Simulation summary

MACE-MPA-0 (machine-learned potential) run on monoclinic SnSi₄C (#8), -2.25% isotropic strain within the (010) plane finished: energy relative to the unstrained cell = 8.433 meV/atom, mean in-plane stress, positive in tension = -3.121 GPa
GW (G0W0 from PBE) run on cubic CaTiO3 (Pm-3m) finished: calculated band gap = 3.4 eV; vs experiment: CaTiO3 (Pnma): band gap = 3.5 eV (powder)
HSE06@PBE run on orthorhombic Na₆Cl₅I (#65), under biaxial strain of +1.5% in the (001) plane, other dimensions fixed finished: calculated band gap = 5.6 eV
PBE run on hexagonal Ti₆BSi₂ (#189) finished: volume = 15 Å³/atom; vs experiment: volume = 14.86 Å³/atom (diffraction)
PBE run on tetragonal ordered Ba₀.₅Ca₀.₅VO₃ (#123), magnetic ordering: ferromagnetic (remark: doubtful) finished: net moment = 0.1 μB/atom
PET-OMat-S (machine-learned potential) run on rhombohedral MnCaLi₃N₃ (#148) finished: volume = 11 Å³/atom
PBEsol run on monoclinic Li₃Na₃Cl₄I₂ (#10), +1.5% isotropic strain within the (100) plane finished: hole mass (harmonic mean over directions) = 0.610 m_e, energy relative to the unstrained cell = 1.058 meV/atom, mean in-plane stress, positive in tension = 0.670 GPa
mBJ run on cubic WNiSr₂O₆ (remark: doubtful) finished: hole mass (harmonic mean over directions) = 0.729 m_e
PBE run on MoW (P4/mmm) finished: energy of formation = 0.4 eV/atom
PBEsol run on L12 Ni₃Fe (#221), uniaxially strained by +1% along [111] finished: lattice constant a = 3.494 Å, density = 9.029 g/cm³, mean distance to the nearest neighbour = 2.461 Å, shortest distance from Ni to its first shell of neighbours = 2.461 Å, longest distance from Ni to its first shell of neighbours = 2.481 Å, mean transverse strain = -0.214 %; vs experiment: unstrained Ni3Fe (L1_2, Pm-3m): a = 3.555 Å
PBE run on cubic PbHfSrBaO₆ (#216) finished: mean electron mass = 0.33 m_e
PBE run on monoclinic ordered In₀.₅Sc₀.₂₅Al₀.₂₅N (#8), using the In₂GaAlN₄ cell parameters (remark: without LO-TO splitting) finished: top optical phonon = 666 cm-1
PBE run on monoclinic Bi₄AsO₄Br (#12), uniaxially strained by -2% along [100] finished: lattice constant a = 12.67 Å, lattice constant b = 3.946 Å, lattice constant c = 8.173 Å, density = 8.828 g/cm³, mean distance to the nearest neighbour = 2.433 Å, shortest distance from Br to its first shell of neighbours = 3.337 Å
r2SCAN run on trigonal ReMoS₃Se (#156), +3.6% isotropic strain within the (0001) plane finished: largest spin moment on one atom = 0.712 μB
revTPSS run on hexagonal ordered MnSn₀.₅Si₀.₅ (#187) finished: net moment = 1.0 μB/atom
MACE-MPA-0 (machine-learned potential) run on NaBiCl4, sheet, +4% biaxial strain in its plane finished: energy relative to the unstrained cell = 7.715 meV/atom, mean in-plane stress, positive in tension = 0.571 N/m
PBE run on tetragonal MoCu₂Li₂S₄ (#121) finished: density = 3.606 g/cm³, mean distance to the nearest neighbour = 2.354 Å, lattice constant a = 5.688 Å, lattice constant c = 10.40 Å, mean distance from the Mo site to its 4 nearest neighbours = 2.325 Å
r2SCAN run on hexagonal Zr₅HfN₆ (#187), +3.6% isotropic strain within the (101̄0) plane finished: volume = 13 Å³/atom
PBEsol run on zinc-blende GaN (F-43m), +2.4% biaxial strain in the (001) plane finished: volume = 12 Å³/atom; vs experiment: unstrained GaN (P63mc): volume = 11.52 Å³/atom (diffraction)
LAK run on InN, -0.75% isotropic strain within the (0001) plane finished: energy relative to the unstrained cell = 1.512 meV/atom, mean in-plane stress, positive in tension = -1.913 GPa
GFN1-xTB (tight binding) run on Ga4Al2P5As (Pmm2) (remark: without LO-TO splitting) finished: top optical phonon = 398 cm-1
PBE run on orthorhombic MnVB₄ (#47) finished: volume = 8 Å³/atom
PET-OMAD-S (machine-learned potential) run on tetragonal Ga₄NP₃ (#115), [100]–[001] shear strain: +6.75% finished: lowest optical phonon at the zone centre (negative if imaginary) = 80.26 cm⁻¹
PBE run on trigonal Bi₆AuGa₃In₂ (#156), using the In₂Ga₃AuSb₆ cell parameters finished: density of states within about 0.4 eV of the Fermi level = 0.261 states/eV per atom
PET-OMat-S (machine-learned potential) run on trigonal AlGaNP (#156) (remark: without LO-TO splitting) finished: top optical phonon = 523 cm-1
r2SCAN run on rhombohedral SnSi₆C₇ (#160) finished: mean electron mass = 0.39 m_e
SevenNet-l3i5 (machine-learned potential) run on Nb (Im-3m) finished: volume = 18 Å³/atom; vs experiment: volume = 18.56 Å³/atom (diffraction)
PBE run on hexagonal TlFe₃Te₃ (#176), under uniaxial strain of +2.4% in the [0001] direction, other dimensions fixed finished: calculated band gap = 0.0 eV
PBE+D3(BJ) run on trigonal ordered MoS₀.₅SeTe₀.₅ (#156), under biaxial strain of +1.6% in the (0001) plane, other dimensions fixed finished: lowest optical phonon at the zone centre (negative if imaginary) = 30.13 cm⁻¹
PBE run on Mg4Ga2O7 (P63/mmc), at 16 GPa finished: mean electron mass = 0.33 m_e
PBE run on tetragonal ordered Cd₀.₅Hg₀.₅Te (#115) (remark: doubtful) finished: elastic constant C44 = 16.23 GPa, Poisson's ratio (Hill average) = 0.348, longitudinal speed of sound in a polycrystal = 2.802 km/s, transverse speed of sound in a polycrystal = 1.354 km/s, elastic Debye temperature = 135.8 K
CHGNet 0.3.0 (machine-learned potential) run on Cd2TeSe (P-4m2), -3% biaxial strain in the (001) plane finished: energy relative to the unstrained cell = 2.620 meV/atom, mean in-plane stress, positive in tension = -0.429 GPa